We ran DFT-HSE06 on Ba2 Cl2 N2 Zr1 (I4/mmm) and found that its computed min. direct gap is 1.99 eV. We ran DFT-r2SCAN on Sc3Rh4In (Im-3m) and found that its formation energy from the elements is -1.01 eV per atom. We ran DFT-HSE06 on KSnGeH (P3m1) and found that its computed Eg is 0.98 eV. As measured, Cl1 H1 Sr1 (P4/nmm) has a volume of 19.55 Å³/atom (diffraction). We ran r2SCAN+D3 on Cl1 H1 Sr1 (P4/nmm) and found that its volume per atom is 19.2 Å³ per atom. When As1 Cd1 Pt5 (P4/mmm) is calculated with r2SCAN+rVV10, the solar absorptance of a flat surface is 36 %, the plasmonic FOM (−Re ε/Im ε) at 633 nm is 0.20, the R(633 nm) is 66 %, the visible light transmission (VLT) at 10 nm film thickness is 15 %, the reflectance contrast between polarisations at 633 nm is 6 points and the imaginary part of the interband dielectric function averaged over 800–2500 nm is 42.4. We ran DFT-r2SCAN on Lu1 S2 Sc1 (R-3m) and found that its net magnetic moment μ is 0.00 μB per atom. We ran r2SCAN, from the optical spectrum on TaRuP (Pnma) and found that its free-carrier plasma frequency ωp is 2.07 eV. When hexagonal Li2O2 (gap: G0W0) is calculated with the Bethe-Salpeter equation (on r2SCAN's bands), the Eb^BSE (lowest singlet exciton) is 2.099 eV, the splitting between the lowest singlet and the lowest bright exciton is 0.000 meV, the energy difference ΔE between the first non-dark singlet state and the lowest singlet state is 0.000 meV, the first bright exciton's total oscillator strength is 0.15 per nm³, the f_osc (first bright exciton, optimal polarization) is 0.2 per nm³ and the singlet–triplet energy gap ΔEST is 1059.6 meV.